Computed values

monoclinic Ca2Hf3O8 (C2/m) was studied in HSE06, where its computed minimum direct energy gap equals 6.028 eV.

Cr at the vanadium position (Cr(V)) in tetragonal Zr2VAuN (P4/mmm) (x_Cr = 12.5%) was studied in HSE06, where its DOS within ~0.4 eV of EF equals 0.325 states/eV per atom, its spin polarization near EF equals 7.78 %, its total magnetic moment per cell equals 19.96 μB and its maximum site-projected spin moment equals 2.904 μB.

Within r2SCAN, the (010) surface plane of orthorhombic BaAg2InSn (Imm2) (9.6 Å thin film) is found to have a workfunction of 3.21 eV.

Within PBEsol, Si at the Sn position (SiSn) in tetragonal AuSnSb2 (I-42d) (1/8 substitution) is found to have a substitutional energy of 0.38 eV.

Within rev-vdW-DF2, a free-standing 2D crystal of rhombohedral CaBi2O4 (R-3m) (1L) is found to have an ionization energy of 4.74 eV.

Ge at the In position (GeIn) in tetragonal Mg2AuIn (P4/mmm) (1/8 substitution) was studied in PBEsol (remark: doubtful), where its substitutional energy equals 0.15 eV.

A sheet of Hf3TiS2Se6 (C2/m) (2 layers) was studied in r2SCAN+D3(BJ), where its E_vac − E_CBM equals 5.41 eV.

Within PBEsol, monoclinic Sr2Ag2ZrSe2S3 (C2/m) is found to have an alloy formation enthalpy from the C2/m parent compounds Sr2Ag2ZrS5 and Sr2Ag2ZrSe5 of 7.952 meV per atom.

Within r2SCAN+SOC, a neutral C vacancy (VC) (next to 6 Nb) in rhombohedral Nb2WTiC4 (R3m) (supercell of 32 atoms) is found to have a DOS within ~0.4 eV of EF of 0.343 states/eV per atom.

tetragonal ScBiTe (P4/nmm) was studied in PET-MAD-S 1.6 (machine-learned potential), where its cell volume per atom equals 27.4 Å^3/atom.

Within PBEsol, W at the vanadium position (W(V)) (12-fold site) in tetragonal V5Sb4 (I4/m) (1/15 substitution) is found to have a DOS within ~0.4 eV of EF of 0.686 states/eV per atom.

rock-salt InP was studied in optB88-vdW, where its cell volume per atom equals 22.0 Å^3/atom. When InP (F-43m) is measured, the volume is 25.41 Å³/atom (diffraction).